DFT results

Crystal & Symmetry & Case & Method & Remark & Result & measured \\
\hline
O8 Pb1 Pt2 Zn2 & #58 & - & r²SCAN & - & shear modulus 54 GPa; elastic modulus (E) 147 GPa & - \\
AlMo(BO3)2 & R-3 & temperature: 300, mass of: Al, mass: 96.0 & Boltzmann equation in r2SCAN, with Al's mass set to 96 & without scattering by spins & average lattice thermal conductivity at 300 K (BTE, r2SCAN) with the atomic mass of one element changed 26.64 W/(m·K); largest eigenvalue of κ$_{lat}$ (r2SCAN, phonon BTE, T = 300 K, one element's mass altered) 28.44 W/(m·K); lattice thermal conductivity along the least conductive direction at 300 K (BTE, r2SCAN, one element's atomic mass modified) 23.03 W/(m·K); lattice thermal conductivity anisotropy κ$_{max}$/κ$_{min}$ at 300 K with one element's mass changed (BTE, r2SCAN) 1.24; r2SCAN BTE isotope-pure κ$_{ph}$ at T = 300 K, averaged over directions, with one element assigned a different mass 27.41 W/(m·K); r2SCAN phonon thermal conductivity in the a direction at 300 K from Boltzmann transport theory with one element's mass artificially altered 28.44 W/(m·K) & - \\
Bi1 In4 Te3 & #221 & spin-orbit: if heavy & the Boltzmann equation for a metal (r2SCAN, scaled by Ziman's formula, with PBEsol's spin-orbit correction) & - & phonon-limited electrical resistivity at 77 K from the Ziman formula 5.30 micro-ohm cm & - \\
Ag1 Cu1 Mg2 Sb2 & #120 & temperature: 300 & r2SCAN+rVV10 & - & c-axis lattice thermal conductivity at 300 K from the Boltzmann transport equation with r2SCAN 0.89 W/(m·K) & - \\
Ag2 Ba1 Ge1 S4 & #23 & - & r²SCAN & - & density ρ 4.81 g/cm^3; E$_{hull}$ (compound itself excluded from the hull) -35 meV/atom; cohesive energy E$_{c}$ 3.87 eV per atom & Ag2 Ba1 Ge1 S4 (tetragonal, I-42m): density = 4.93 g/cm³ (calculated from X-ray cell) \\
Au1 Mn1 O5 Tl1 & #55 & - & r2SCAN+U & - & volume per atom 12.2 Å³/atom & - \\
perovskite NaSbO$_{3}$ & - & temperature: 300, bands: hse06, carriers: electrons, doping: 19 & strained cells' stresses (r2SCAN) & - & longitudinal modulus C$_{L}$ as entered in AMSET 292 GPa & - \\
B6 Dy1 Fe2 & #71 & - & r²SCAN & - & B$_{0}$ 216 GPa & - \\
Al4 Na1 O27 Re4 W3 & #4 & (10$\bar{1}$) surface plane & r²SCAN & - & surface energy 1.13 J/m² & - \\
Sc3 Se1 Te2 & #166 & (01$\bar{1}$5) surface plane & r²SCAN & - & vacuum work function 2.85 eV & - \\
Br2 Cl1 I3 Nb1 Tl1 & #1 & (021) surface plane & r2SCAN+rVV10 & - & surface energy 0.18 J/m² & - \\
pyrochlore La$_{2}$Sn$_{2}$O$_{7}$ & - & temperature: 300 & Boltzmann equation in PET-MAD, on a structure that the potential relaxed and DFT didn't & - & relative coherence contribution to the lattice thermal conductivity at 300 K (BTE, machine-learned potential) 8.00 %; proportion of heat-carrying phonon scattering due to 4-phonon interactions at 300 K (Peierls-Boltzmann equation, machine-learning force field) 10.0 %; Λ at κ$_{cum}$/κ$_{L}$ = 0.5 (MLP-based phonon BTE, 300 K) 49.9 nm; a-axis lattice thermal conductivity at 300 K (BTE, machine-learned potential) 5.88 W/(m·K); lattice contribution to the thermal conductivity along b at 300 K (Boltzmann transport, ML interatomic potential) 5.88 W/(m·K); κ$_{L}$ along c at 300 K (MLIP-BTE) 5.88 W/(m·K) & - \\
Mg6WO8 & Cmmm & - & an independent-particle absorption spectrum (r2SCAN, shifted to G0W0's gap) & - & calculated blueshift of the optical absorption onset from the electronic band gap 0.43 eV; double refraction for 589 nm light 0.363; refractive index at a wavelength of 589 nm 1.94 & - \\
Ca1 Cu4 P2 & #166 & - & r²SCAN & - & spin polarization P of the electric current (P < 0 for minority spin) 0.00 %; lowest plasma frequency ω$_{p}$ along any direction 2.76 eV; largest principal plasma frequency 3.26 eV; bulk resistivity times mean free path, ρ$_{0λ}$ 29.2 10⁻¹⁶ Ω m²; minimum ρλ over the transport axes 26.5 10⁻¹⁶ Ω m²; ρλ along the worst axis 36.7 10⁻¹⁶ Ω m² & - \\
Al1 As4 Cu1 Si2 & #82 & - & r²SCAN & - & density ρ 4.40 g/cm^3; E$_{hull}$ (compound itself excluded from the hull) -5 meV/atom; cohesive energy E$_{c}$ 3.78 eV per atom & - \\
Bi2SiO5 & Cmc21 & - & HSE & - & calculated direct band gap 4.06 eV; density ρ 7.74 g/cm^3; E$_{hull}$ (compound itself excluded from the hull) 22 meV/atom & - \\
Ba5 Co2 N4 & #130 & - & r²SCAN & - & volume per atom 24.5 Å³/atom & - \\
In1 Se1 & #9 & - & r²SCAN & - & magnetization M 0.00 μB/atom & - \\
Ga1 N1 & #136 & - & r²SCAN & - & density ρ 5.82 g/cm^3; E$_{hull}$ (compound itself excluded from the hull) 56 meV/atom; cohesive energy E$_{c}$ 4.38 eV per atom & Ga1 N1 (P63mc): density = 6.095 g/cm³, cohesive energy = 204.7 kcal/mol, or 4.438 eV per atom (298 K) \\
Ca1 O2 & #15 & - & HSE & - & calculated band-gap energy 5.14 eV & - \\
Cu1 In3 P2 Te2 & #115 & - & r2SCAN+rVV10 & - & density ρ 5.46 g/cm^3; E$_{hull}$ (compound itself excluded from the hull) 12 meV/atom; cohesive energy E$_{c}$ 3.35 eV per atom & - \\
TlGaAlI3 & P21/m & - & HSE & - & calculated direct band gap 1.98 eV & - \\
Zr7TiNb8O24N8 & P1 & - & HSE & - & static k value 25.0 & - \\
B1 Nb2 & #63 & - & r²SCAN & - & magnetization M 0.00 μB/atom & - \\
cinnabar-type HgSe & #152 & (10$\bar{1}$0) surface plane & r2SCAN+rVV10 & - & surface energy 0.32 J/m² & - \\
Ge1 Se1 & #186 & - & HSEsol & without LO-TO splitting & highest-frequency Γ mode without LO–TO splitting 292 cm-1 & Ge1 Se1 (gamma, hexagonal layered, P63mc): highest zone-centre phonon = 269 cm⁻¹ (Raman spectroscopy) \\
TiV2O6 & Pmn21 & - & r2SCAN+U & - & density ρ 4.48 g/cm^3 & - \\
Cu1 O6 Sr2 Te1 & #87 & - & r2SCAN+U & - & formation energy per atom -2.12 eV per atom & - \\
Cu6Zn6Al & I4/mmm & - & r²SCAN & - & calculated band-gap energy 0.00 eV & - \\
Cu3 La1 O7 Sr2 & #47 & (101) surface plane & r²SCAN & - & vacuum work function 3.92 eV & - \\
Li1 O3 Pa1 & #161 & (01$\bar{1}$2) surface plane & r²SCAN & may be polar & surface energy 1.49 J/m² & - \\
B1 Lu1 O3 & #176 & (20$\bar{2}$1) surface plane & r²SCAN & - & surface energy 1.29 J/m² & - \\